Computed values

Within optB88-vdW, vanadium niobium antimonide (V₂NbSb) (space group Ama2) is found to have a DOS near E_F (about ±0.2 eV) of 0.674 states/eV per atom.

Al3Ga2PAs4 (space group Imm2) (at 1 GPa) was studied in GFN1-xTB (tight binding), where its volume equals 22.0 Å³ per atom.

sodium calcium tin chloride (Na₂CaSnCl₆) (space group R3) was studied in r2SCAN meta-GGA, where its lowest zone-centre optic mode frequency (negative when imaginary) equals 71.11 cm^-1.

Within r2SCAN+SOC, Rh3Ag2Sb (space group P-3m1) (-2.4% biaxial strain in the (0001) plane) is found to have a volume of 15.4 Å³ per atom.

Within N12-SX, As₂GeO₈Sr (space group C2/m) is found to have a calculated band-gap energy of 5.17 eV.

Within PET-MAD-S 1.6 (machine-learned potential), Mg₂Se₂Te₃Zn₃ (space group R3m) is found to have a lowest zone-centre optic mode frequency (negative when imaginary) of 30.04 cm^-1, a mean phonon thermal conductivity κ_ph at a temperature of 300 K of 8.902 W/m-K, a basal-plane (⊥ c) lattice thermal conductivity at room temperature of 10.15 W/m-K and an orientation-averaged phonon thermal conductivity at room temperature for isotopically pure material of 9.282 W/m-K.

magnesium zinc oxide (Mg₂Zn₃O₅) (space group Imm2) was studied in MACE-MPA-0 (machine-learned potential), where its bulk modulus B equals 125 GPa.

Within GGA-PBEsol, BeHgS2 (space group P-4m2) (remark: doubtful) is found to have an orientationally averaged electronic relative permittivity ε_r,∞ of 7.743 and an isotropically averaged refractive index n(λ → ∞) of 2.783.

CaZrIr (space group P4/nmm) was studied in HSE06 hybrid DFT, where its calculated band-gap energy equals 0.00 eV.

Cu2Hg2In2TeS5 (space group P1) was studied in r2SCAN meta-GGA, where its volume equals 24.2 Å³ per atom.

Within vdW-DF3-opt1, hexagonal close-packed Ir is found to have a lowest zone-centre optic mode frequency (negative when imaginary) of 124.4 cm^-1.

GeMn₂SiY (space group I4mm) was studied in HSE12s (remark: doubtful; without LO-TO splitting), where its ω_max(Γ) equals 373 cm^-1.

BPSi₂ (space group I4̄2d) (under uniaxial strain of -1.2% in the [100] direction) was studied in HSE06 hybrid DFT, where its calculated direct band gap equals 0.979 eV.

AgClSeSr (space group P4/nmm) was studied in MS2, where its calculated direct band gap equals 1.384 eV.

AlCaGaS₂Se₂ (space group P2₁) (ε_biax = -1.6% in the (010) plane) was studied in GGA-PBEsol, where its calculated direct band gap equals 1.366 eV.

Within GGA-PBEsol, Ca₃Se₂Te (space group P3̄m1) is found to have a formation enthalpy of -1.90 eV atom⁻¹.

Within PBEsol+D3(BJ), barium cadmium aluminum oxide (Ba₂CdAl₂O₆) (space group C2/m) is found to have an effective mass of electrons of 0.34 m₀.

Within vdW-DF3-opt2, hexagonal-diamond Ge (space group P6₃/mmc) (under uniaxial strain of +2% in the [11̄00] direction, other dimensions fixed) (remark: without LO-TO splitting) is found to have an ω_max(Γ) of 282 cm^-1. In the lab, unstrained Ge (4-layer polytype, P63/mmc) shows a highest zone-centre phonon of 299 cm⁻¹ (powder, Raman).

Within vdW-DF, the La-Sc-Au compound La₂ScAu (space group P4mm) is found to have a DOS near E_F (about ±0.2 eV) of 1.534 states/eV per atom and an average band velocity magnitude at E_F of 2.588 10⁵ m/s.

Within SCAN, the La-In-Ga-Al compound La₂InGa₃Al₄ (space group Amm2) is found to have a DOS near E_F (about ±0.2 eV) of 0.501 states/eV per atom.

Within HISS+SOC, As₂Be₃H₃SbSr₃ (space group R3) is found to have a calculated band-gap energy of 2.30 eV.

lithium oxide (LiO) (space group P4₂/mnm) (pressurized to 6 GPa) was studied in r2SCAN meta-GGA (remark: doubtful: two programs disagree under PBEsol), where its c lattice constant equals 3.497 Å.

titanium selenide (Ti₂Se) (space group P6₃/mmc) (lattice parameters set to Ti₂Te values) was studied in r2SCAN meta-GGA, where its mean nearest-neighbour distance equals 2.719 Å and its mean distance d_avg of the 6 nearest atoms from the Se site equals 2.719 Å.

Within DD-r2SCANH+SOC, Hf₂S₂Se₄Sn (space group P3m1) (under uniaxial strain of -2% in the [112̄0] direction) is found to have a calculated band-gap energy of 0.93 eV.

lithium lead phosphide (LiPbP) (space group P4/nmm) was studied in GGA-PBEsol, where its density ρ equals 6.806 g/cc, its mean nearest-neighbour distance equals 2.678 Å, its cell length a equals 4.315 Å, its c lattice constant equals 6.424 Å and its mean distance d_avg of the 9 nearest atoms from the P site equals 2.862 Å.

the Ti-W-Pt-Al compound TiWPtAl₃ (space group Amm2) (under uniaxial strain of -1% in the [010] direction) was studied in AM05, where its DOS near E_F (about ±0.2 eV) equals 0.335 states/eV per atom.

the Ir-Pt compound Ir₅Pt (space group Cmmm) (ε_biax = +2% in the (001) plane) was studied in GGA-PBEsol (remark: without LO-TO splitting), where its ω_max(Γ) equals 195 cm^-1.

Within HSE06 hybrid DFT, cadmium zinc oxide (CdZn₄O₅) (space group C2/m) is found to have a volume of 10.4 Å³ per atom.

Ge₃SiW₂ (space group Amm2) was studied in DFT-LDA, where its DOS near E_F (about ±0.2 eV) equals 0.231 states/eV per atom.

AlGe₂O₇Sc (space group C2) was studied in r2SCAN meta-GGA, where its formation enthalpy equals -2.59 eV atom⁻¹.

the Ti-Cd compound Ti₂Cd (space group I4/mmm) was studied in LDA+SOC, where its DOS near E_F (about ±0.2 eV) equals 0.671 states/eV per atom and its average band velocity magnitude at E_F equals 2.819 10⁵ m/s.

Within DFT-LDA, scandium indium nitride (ScInN₂) (space group R3̄m) (pressurized to 8 GPa) is found to have a volume of 11.2 Å³ per atom.